Simulation summary

spinel CdAl2O4 in Fd-3m was studied in r2SCANh, where its volume per atom equals 10.4 Å3/atom.

KMoO2 in R-3m was studied in r2SCAN+U, where its volume per atom equals 13.8 Å3/atom.

CsBaTa2S6 in P-3m1, no. 164 was studied in r²SCAN, where its volume per atom equals 25.5 Å3/atom.

Within optB86b-vdW, BIBO (BiB3O6) is found to have a volume per atom of 11.1 Å3/atom. In the lab, it shows a volume of 11.13 Å³/atom (diffraction).

CaTiS2 in R-3m, no. 166 was studied in PBEsol, where its volume per atom equals 17.7 Å3/atom.

Within r²SCAN, SrPd3P in P4/nmm is found to have a volume per atom of 18.6 Å3/atom.

Mo2MnBe3 in P63/mmc, no. 194 was studied in r²SCAN, where its volume per atom equals 11.3 Å3/atom.

Within r²SCAN, LuNiC2 in Amm2 is found to have a volume per atom of 11.4 Å3/atom.

Mn3TeO6 in R-3, no. 148 was studied in r2SCAN+U+rVV10, where its volume per atom equals 12.1 Å3/atom. Measurements on it find a volume of 12.11 Å³/atom (293 K, diffraction).

Within r²SCAN, Sc4ZnGa in P-6m2, no. 187 is found to have a volume per atom of 20.4 Å3/atom.

Li7N2Br in P-6m2 was studied in r2SCAN+rVV10, where its volume per atom equals 12.4 Å3/atom.

Mg2ZrBr6 in P21/m, no. 11 was studied in r2SCAN+rVV10, where its volume per atom equals 26.4 Å3/atom.

Co2RhS4 in Imma, no. 74 was studied in r²SCAN, where its volume per atom equals 16.0 Å3/atom.

Within r2SCAN+U, Li5Cr7Mo4O19 in P1, no. 1 is found to have a volume per atom of 10.1 Å3/atom.

Th3Co2Ge7 in Cmmm, no. 65 was studied in r²SCAN, where its volume per atom equals 19.3 Å3/atom.

KSrCl3 in R-3, no. 148 was studied in r2SCAN+rVV10, where its volume per atom equals 32.9 Å3/atom.

Within r²SCAN, RbBeAs in P4/nmm, no. 129 is found to have a volume per atom of 23.6 Å3/atom.

Within r2SCAN+rVV10, Co2ZrTa2Te4 in P-3m1, no. 164 is found to have a volume per atom of 25.0 Å3/atom.

Within r2SCAN+rVV10, KNaV2O6 in C2/c, no. 15 is found to have a volume per atom of 14.5 Å3/atom. Experiment gives it a volume of 15.07 Å³/atom (296 K, diffraction).

CePt3Al2 in P6/mmm was studied in PBE, where its volume per atom equals 18.2 Å3/atom. Experiment gives it a volume of 17.75 Å³/atom (diffraction).

CaNi2Ga2 in I4/mmm, no. 139 was studied in LDA, where its volume per atom equals 15.5 Å3/atom.

ZnCN2 in I-42d was studied in r2SCAN+rVV10, where its volume per atom equals 12.8 Å3/atom. In the lab, it shows a volume of 13.16 Å³/atom (293 K, diffraction).

NaMnTiBr6 in P312 was studied in r2SCAN+U+rVV10, where its volume per atom equals 27.9 Å3/atom.

Within r²SCAN, FeO(OH) in Fdd2, no. 43 is found to have a volume per atom of 8.2 Å3/atom. When FeO(OH) (Cmc21) is measured, the volume is 9.32 Å³/atom (diffraction).